Simulation summary

Formula & Space group & Case & experimental value & Functional & Remark & net magnetic moment μ [Bohr magnetons per atom] \\
\hline
LaCo2As2 & I4/mmm & (101) surface, 11.4 Å film & - & PBE & - & 0.18 \\
orthorhombic FeB & No. 62 & - & saturation moment per atom 0.549 μB (powder, magnetometry) & r2SCAN & - & 1.04 \\
rhombohedral CoRh & No. 166 & (10-10) surface, 4.6 Å thick & - & r2SCAN & - & 1.63 \\
monoclinic WMnO4 & No. 13 & - & - & PBEsol & - & 0.83 \\
Co3Au & Pm-3m & - & - & LDA & - & 1.21 \\
monoclinic Y10GdLa & No. 8 & - & - & PBEsol & - & 0.65 \\
hexagonal CuRh & No. 187 & (11-20) surface, 4.0 Å thick & - & PBE & doubtful & 0.00 \\
monoclinic Pd4Co3 & No. 12 & (100) surface, 15.7 Å thick & - & LDA & - & 0.99 \\
monoclinic NiPt3Fe2 & No. 10 & - & - & RPBE & - & 1.31 \\
cubic PtVSi & No. 216 & (110) surface, 10.2 Å thick & - & LDA & - & 0.15 \\
monoclinic NiMnNa4Cl8 & No. 10 & - & - & revPBE & - & 0.50 \\
tetragonal VEuLaPO8 & No. 119 & - & - & PBEsol & - & 0.50 \\
CoFe & P-6m2 & (11-20) surface, 3.7 Å film & - & PBE & not the ground state & 2.33 \\
rhombohedral CrNaSe2 & No. 166 & (11-20) surface, 7.4 Å thick & - & HSE06 & - & 0.75 \\
tetragonal Co3Pt4Fe & No. 115 & - & - & WC & - & 1.16 \\
monoclinic MgP2TiS6 & No. 5 & 2D form, number of layers: 2 & - & HSE06 & not the ground state & 0.20 \\
L12 FePd3 & - & (111) surface, 8.8 Å thick & - & revPBE & - & 1.05 \\
RhMn & - & slab cut parallel to the (110) plane, ≈8-Å-thick layer & - & PBE & - & 1.98 \\
L12 FeNi3 & No. 221 & (111) surface, 10.2 Å thick & - & LDA & - & 1.22 \\
rhombohedral NiCaPI & No. 160 & 2D form, number of layers: 3 & - & LDA & - & 0.00 \\
Ni2Co2Fe & - & slab cut parallel to the (100) plane, slab thickness of about 11 Å, indexed in the ordered cell, Co atoms nearest the surface replaced with Mn & - & PBEsol & - & 1.74 \\
monoclinic FeMnS2O8 & No. 12 & - & - & PBE & - & 0.75 \\
PtCo & - & slab cut parallel to the (11-20) plane, approximately 8 Å thick, {110} in cubic notation, with nickel replacing the outermost cobalt & - & r2SCAN & - & 1.04 \\
L12 PtNi3 & Pm-3m & (111) surface, 8.4 Å film & - & WC & - & 0.63 \\
tetragonal Ni2FeMn & No. 119 & (100) surface, 3.6 Å thick & - & PBE & - & 2.11 \\
orthorhombic NiCoB & No. 46 & (010) surface, 9.9 Å thick & - & PBE & doubtful: the run may have ended in a false, metastable or unconverged electronic or spin state & 0.18 \\
CuO & - & slab cut parallel to the (101) plane, t ≈ 8 Å, outermost O atoms replaced with S & - & PBEsol & - & 0.05 \\
rhombohedral MnW3 & No. 166 & (0001) surface, 5.3 Å thick & - & LDA & - & 0.18 \\
tetragonal PdCo2Mn & No. 99 & - & - & PBE & - & 1.84 \\
pyrochroite H2MnO2 & - & 2D form, number of layers: 3 & - & HSE06 & not the ground state & 1.00 \\
MoFe2B4 & Immm & (001) surface, 6.3 Å film & - & PBEsol & - & 0.45 \\
TaVO4 & Cmmm & (100) surface, 13.1 Å film & - & PBEsol & - & 0.30 \\